{"compound": "V₄RhAu₃", "space_group": "I4/mmm", "method": "SevenNet-0 (machine-learned potential)", "bulk modulus B0 [GPa]": 164}
{"compound": "YInSSe", "space_group": "R3m", "method": "PET-OMat-S (machine-learned potential)", "bulk modulus B0 [GPa]": 27}
{"compound": "Cs₂PtI₂Br₂", "space_group": "Pmm2", "method": "SevenNet-0 (machine-learned potential)", "bulk modulus B0 [GPa]": 8}
{"compound": "AuMn₂Zn", "space_group": "I-4m2", "method": "MACE-MPA-0 (machine-learned potential)", "remark": "not the ground state", "bulk modulus B0 [GPa]": 99}
{"compound": "RhPt₂Zn₄", "space_group": "I4/mmm", "method": "PET-OMat-S (machine-learned potential)", "remark": "doubtful: it relaxed to a cell whose proportions differ from the given one's by over 8%", "bulk modulus B0 [GPa]": 139}
{"compound": "B3GaP4", "space_group": "P3m1", "method": "HSE06", "bulk modulus B0 [GPa]": 140}
{"compound": "KSrBi", "space_group": "F-43m", "method": "PBEsol", "bulk modulus B0 [GPa]": 20}
{"compound": "Ti₂Nb₂N₃", "space_group": "C2/m", "method": "MACE-MPA-0 (machine-learned potential)", "bulk modulus B0 [GPa]": 245}
{"compound": "Cs₄Au₂PBi", "space_group": "Amm2", "method": "PBEsol", "bulk modulus B0 [GPa]": 16}
{"compound": "AgIn₃As₂Se₂", "space_group": "P-4m2", "method": "PBEsol", "bulk modulus B0 [GPa]": 55}
{"compound": "Ta₃Ni", "space_group": "Pm-3n", "method": "EAM (force field)", "bulk modulus B0 [GPa]": 139}
{"compound": "Co₄Pd₅", "space_group": "I4/mmm", "method": "MACE-MPA-0 (machine-learned potential)", "bulk modulus B0 [GPa]": 174}
{"compound": "ordered Ga₁.₅Al₀.₅NSb", "space_group": "R3m", "method": "PBEsol", "bulk modulus B0 [GPa]": 58}
{"compound": "Ti₃GaN₂", "space_group": "P6₃/mmc", "method": "PBEsol", "bulk modulus B0 [GPa]": 196}
{"compound": "MgThI₆", "space_group": "P-31m", "method": "SevenNet-l3i5+D3(BJ) (machine-learned potential)", "bulk modulus B0 [GPa]": 10}
{"compound": "FeSi", "space_group": "Pm-3m", "measured": "bulk modulus 225 GPa (powder, experimental equation of state to 67 GPa)", "method": "PBEsol", "bulk modulus B0 [GPa]": 261}
{"compound": "SnGeSi2O8", "space_group": "C2/m", "method": "PET-OMAD-S (machine-learned potential)", "bulk modulus B0 [GPa]": 247}
{"compound": "Ga2Al5As2Sb5", "space_group": "R3m", "method": "PET-OMat-S (machine-learned potential)", "bulk modulus B0 [GPa]": 51}
{"compound": "Mg₂Zr₂Zn", "space_group": "I4/mmm", "method": "PET-MAD-S 1.6 (machine-learned potential)", "bulk modulus B0 [GPa]": 62}
{"compound": "Al₂Se₅", "space_group": "C2/m", "method": "rVV10", "bulk modulus B0 [GPa]": 23}
{"compound": "Zr₂MoAu", "space_group": "Fm-3m", "method": "LDA", "bulk modulus B0 [GPa]": 173}
{"compound": "AgAlSiTeSe₃", "space_group": "P1", "method": "PET-OMAD-S (machine-learned potential)", "bulk modulus B0 [GPa]": 36}
{"compound": "Y₂ZrN₃", "space_group": "I4/mmm", "method": "PBEsol", "bulk modulus B0 [GPa]": 198}
{"compound": "Sr2MgZn", "space_group": "R3m", "method": "PET-OMat-S (machine-learned potential)", "bulk modulus B0 [GPa]": 17}
{"compound": "Al₄SnO₈", "space_group": "C2/m", "method": "MACE-MPA-0 (machine-learned potential)", "bulk modulus B0 [GPa]": 161}
{"compound": "Ta₂SiP₃", "space_group": "P-4m2", "method": "MACE-MPA-0 (machine-learned potential)", "bulk modulus B0 [GPa]": 160}
{"compound": "Ni5AuSn6", "space_group": "R-3", "method": "PBEsol", "bulk modulus B0 [GPa]": 123}
{"compound": "Ca₂InNi₂", "space_group": "Immm", "method": "PBEsol", "bulk modulus B0 [GPa]": 64}
{"compound": "SrAg₂Se₂", "space_group": "P-3m1", "method": "PET-OMat-S (machine-learned potential)", "bulk modulus B0 [GPa]": 49}
{"compound": "Ti4AuAsO2", "space_group": "P-6m2", "method": "PBEsol", "bulk modulus B0 [GPa]": 182}
{"compound": "In2AlGaAs2Sb2", "space_group": "Pm", "method": "PET-OMat-S (machine-learned potential)", "bulk modulus B0 [GPa]": 47}
{"compound": "Na2YAsO4", "space_group": "P2/m", "method": "vdW-DF2", "bulk modulus B0 [GPa]": 83}